Computed values

Calculations on HfMnCoPt (space group Pmmm) (biaxially strained by +0.5% in the (001) plane) with optB86b-vdW yield a net spin moment of 0.94 μB per atom. With LDA, we obtain for V2TeSe6 (space group P-31m) (same cell size and shape as Sn2TeSe6) a net spin moment of 0.23 μB per atom. Calculations on RuCo3Ni2 (space group Amm2) with HISS yield a net spin moment of 1.55 μB per atom. Calculations on CaFeGe2 (space group Cmcm) with LDA yield a net spin moment of 0.00 μB per atom. Calculations on MnFe2Si3 (space group Cmmm) with GGA-PBEsol yield a net spin moment of 0.68 μB per atom. Calculations on CuAs2O6 (space group P-1) (uniaxially strained by -1.6% along [010]) with LMBJ yield a net spin moment of 0.11 μB per atom. With HSE, we obtain for MnNiGe (space group P63/mmc) (spins parallel) a net spin moment of 1.30 μB per atom. Calculations on FeCo2Pt4Ni (space group P2/m) (+1% biaxial strain in the (100) plane) with N12 yield a net spin moment of 1.06 μB per atom. Calculations on manganese tetraboride (MnB4) (space group Immm) with v2-sregTM yield a net spin moment of 0.12 μB per atom. With LDA, we obtain for iron carbide (Fe3C) (space group R-3c) (moments aligned in the same direction) a net spin moment of 1.24 μB per atom. Measurements on Fe3C (cementite, Pnma) find a saturation moment per atom of 1.2 μB (291 K, average per Fe atom at 18 C). With OFR2, we obtain for D022 VPt3 (space group I4/mmm) (+1.5% biaxial strain in the (100) plane) a net spin moment of 0.23 μB per atom. In the lab, unstrained VPt3 (I4/mmm) shows a saturation moment per atom of 0.025 μB (4.2 K, high-field magnetization to 150 kOe). Calculations on Fe4Ir (space group I4/m) with WC yield a net spin moment of 2.03 μB per atom.